- YSbO4 in P-1: hybrid DFT (HSE06) computed E_g (direct) 4.43 eV
- Zr5Ta2Nb5O5N15 in Cm: DFT (r2SCAN) computed E_g (direct) 1.77 eV
- YbYHf2Si8C3N11 in P1: hybrid DFT (HSE06) computed E_g (direct) 2.42 eV
- MgInAlS4 in P2/m: r2SCAN+rVV10 computed E_g (direct) 1.80 eV
- Na2CaNb4O8 in P-62m: hybrid DFT (HSE06) computed E_g (direct) 2.30 eV, mass density 5.59 g/cm3, E_hull (compound itself excluded from the hull) 37 meV atom⁻¹
- ScSbS3 in P21/m: hybrid DFT (HSE06) computed E_g (direct) 1.78 eV
- Ca3La7Ce3N13 in Cm: hybrid DFT (HSE06) computed E_g (direct) 1.49 eV
- NiAs-type VTe in P63/mmc: hybrid DFT (HSE06) computed E_g (direct) 1.16 eV
- AgZnAuSiTe4 in I-4: hybrid DFT (HSE06) computed E_g (direct) 1.13 eV, mass density 6.35 g/cm3, E_hull (compound itself excluded from the hull) 17 meV atom⁻¹
- BaSnW2O8 in P21: hybrid DFT (HSE06) computed E_g (direct) 4.24 eV, bandgap calculated with spin–orbit coupling (SOC) 3.99 eV
- NaSb in P21/c: r2SCAN+rVV10 computed E_g (direct) 0.89 eV [experiment: band gap 0.82 eV]
- chalcopyrite copper iron sulfide: hybrid DFT (HSE06) computed E_g (direct) 1.71 eV [experiment: CuFeS2 (I-42d): smallest direct gap 0.76 eV (film, spectroscopic ellipsometry)]
- HgCd2BeTe4 in Pmn2_1: r2SCAN+rVV10 computed E_g (direct) 1.19 eV
- CaDy14ZrSe6S18 in C2: hybrid DFT (HSE06) (remark: 4f levels left out) computed E_g (direct) 1.38 eV
- SrBeSiO(BO3)2 in R3: hybrid DFT (HSE06) computed E_g (direct) 5.20 eV
- GaCr(BO3)2 in R-3: hybrid DFT (HSE06) computed E_g (direct) 5.11 eV, bandgap calculated with spin–orbit coupling (SOC) 5.08 eV
- Li2Ge2Te3 in R-3m: r2SCANh computed E_g (direct) 1.54 eV, bandgap calculated with spin–orbit coupling (SOC) 1.34 eV, mass density 5.12 g/cm3, E_hull (compound itself excluded from the hull) 122 meV atom⁻¹
- Ba2SrWO6 in I4/m: hybrid DFT (HSE06) computed E_g (direct) 4.50 eV, bandgap calculated with spin–orbit coupling (SOC) 4.42 eV, mass density 6.78 g/cm3, E_hull (compound itself excluded from the hull) -35 meV atom⁻¹
- RbK2InAs2 in Cmce: hybrid DFT (HSE06) computed E_g (direct) 1.12 eV
- SrSi(BO3)2 in R-3: hybrid DFT (HSE06) computed E_g (direct) 7.70 eV
- PbSb3OSe3SF in C2/m: HSE06+D3 computed E_g (direct) 1.40 eV, bandgap calculated with spin–orbit coupling (SOC) 1.24 eV
- Na3NdCl6 in R3: r2SCAN+rVV10 (remark: 4f levels left out) computed E_g (direct) 5.65 eV
- Mg2SnTa2O9 in R-3c: hybrid DFT (HSE06) computed E_g (direct) 5.46 eV, bandgap calculated with spin–orbit coupling (SOC) 5.45 eV, mass density 7.03 g/cm3, E_hull (compound itself excluded from the hull) 62 meV atom⁻¹
- Rh2MoO6 in P4_2/mnm: r2SCANh computed E_g (direct) 0.51 eV, mass density 6.91 g/cm3, E_hull (compound itself excluded from the hull) -8 meV atom⁻¹